Calculated properties

Q: What does a fit to the RPA's screening (on r2SCAN's bands) give for CaC2 (calcium dicarbide) [I4/mmm]?
A: The reciprocal screening length is 1.35 Å⁻¹.

Task: estimate the GGA-PBE result for PbTa2O6 (lead metatantalate) [C2/c].
Answer: computed E_gap 3.28 eV

Task: estimate the r²SCAN result for Li5AuAs2 [P6_3/mmc].
Answer: density ρ 4.70 g/cm3, energy above the lowest-energy combination of other phases 23 meV per atom and energy of cohesion 2.84 eV/atom

Task: estimate the r2SCAN+U result for CaFeF6 [P21].
Answer: cell volume per atom 12.8 Å³ per atom

Task: estimate the HSE06+D3 result for KSbS2 [Pc].
Answer: E_f -0.79 eV/atom

Task: estimate the HSE result for TaVH2Se4 [Pm].
Answer: computed E_g^dir 2.14 eV

Q: What does HSE give for CsRb2Bi [Fm-3m]?
A: The computed E_gap is 0.92 eV.

Task: estimate the r²SCAN result for V2MoB6 [P6/mmm].
Answer: E_f -0.60 eV/atom

Q: What does r²SCAN give for MnRuPt8 [P4/m]?
A: The net magnetic moment μ is 0.00 μ_B/atom.

Task: estimate the r²SCAN result for Cu5ScS4 [P-42m].
Answer: E_f -0.61 eV/atom

Q: What does r2SCAN+rVV10 give for Ni3SeO8 [R-3m]?
A: The E_f is -0.83 eV/atom.

Task: estimate the r2SCAN+U result for Mn2Cr5O12 [Cc].
Answer: E_f -2.08 eV/atom

Task: estimate the r²SCAN result for AlZr3O3N3 [R-3].
Answer: density ρ 5.42 g/cm3, energy above the lowest-energy combination of other phases 88 meV per atom and energy of cohesion 6.92 eV/atom

Task: estimate the HSE result for MnWO4 (manganese tungsten oxide) [F-43m].
Answer: site magnetic moment (max.) 4.06 μB, saturation magnetic polarisation J_s 0.00 T and lowest energy among non-FM spin configurations, referenced to FM -8 meV per magnetic atom
Measurements on MnWO4 (P2/c) find an ordered moment of 4.6 μB (for Mn, at a low temperature, by neutron powder diffraction, on a polycrystal).

Task: estimate the r2SCAN+rVV10 result for Cs2PbNiCl6 [Fm-3m].
Answer: E_f -1.74 eV/atom

Q: What does r2SCAN+U give for MnCrO4 (manganese(II) chromate) [I4_1/a]?
A: The computed E_gap is 0.08 eV.